First-principles data

DFT-PBEsol gives cubic Fe4LaSb12 [Im-3] (+2.25% biaxial strain in the (111) plane) a volume of 22.5 Å³ per atom. optB88-vdW predicts that trigonal CN3V4 [P3m1] (at 1.5 GPa) has a volume of 10.9 Å³ per atom. DFT-PBE gives rhombohedral LaAlO3 [R-3c] (+0.75% uniaxial strain along [11-20]) an electron effective mass of 0.68 electron masses. WC predicts that trigonal ordered In0.5Al0.5Sb [P3m1] (-1.5% biaxial strain in the (0001) plane, other dimensions held) has a hole mass (harmonic mean over directions) of 0.108 m_e. DFT-PBEsol gives Fe2PdNiB2 [Cm] a volume of 9.5 Å³ per atom. DFT-PBE gives hexagonal FMg2ScSe3 [P-6m2] (-3% biaxial strain in the (0001) plane) a volume of 17.9 Å³ per atom. DFT-PBEsol predicts that tetragonal HNNi2 [P-4m2] has a lattice constant a of 2.622 Å, a lattice constant c of 4.687 Å, a density of 6.822 g/cm³, a mean distance to the nearest neighbour of 1.728 Å, a shortest distance from Ni to its first shell of neighbours of 1.696 Å and a longest distance from Ni to its first shell of neighbours of 1.824 Å. DFT-r2SCAN gives orthorhombic Ir5Ru3 [Amm2] (+2.4% biaxial strain in the (001) plane) a lattice constant a of 4.452 Å, a lattice constant b of 5.588 Å, a lattice constant c of 9.310 Å, a density of 18.13 g/cm³, a mean distance to the nearest neighbour of 2.709 Å and a shortest distance from Ir to its first shell of neighbours of 2.708 Å. rev-vdW-DF2 predicts that WC-type MoN [P-6m2] has a density of states within about 0.2 eV of the Fermi level of 0.553 states/eV per atom, a mean Fermi velocity of 6.199 10⁵ m/s and an energy relative to the NiAs type structure of 85.29 meV/atom. DFT-PBE predicts that AuCuIn8 [C222] has a formation energy of -0.06 eV per atom. PET-MAD-S 1.6 (machine-learned potential) predicts that hexagonal AlN [P6_3/mmc] (+0.75% uniaxial strain along [11-20]) has a volume of 8.4 Å³ per atom. As measured, unstrained AlN (P63mc) has a volume of 10.43 Å³/atom (diffraction). GW (G₀W₀@PBEsol) predicts that 4H-SiC [P63mc] has a computed band gap of 3.13 eV. Experimentally, SiC (P63mc) has a band gap of 3.1 eV (4H, 298 K).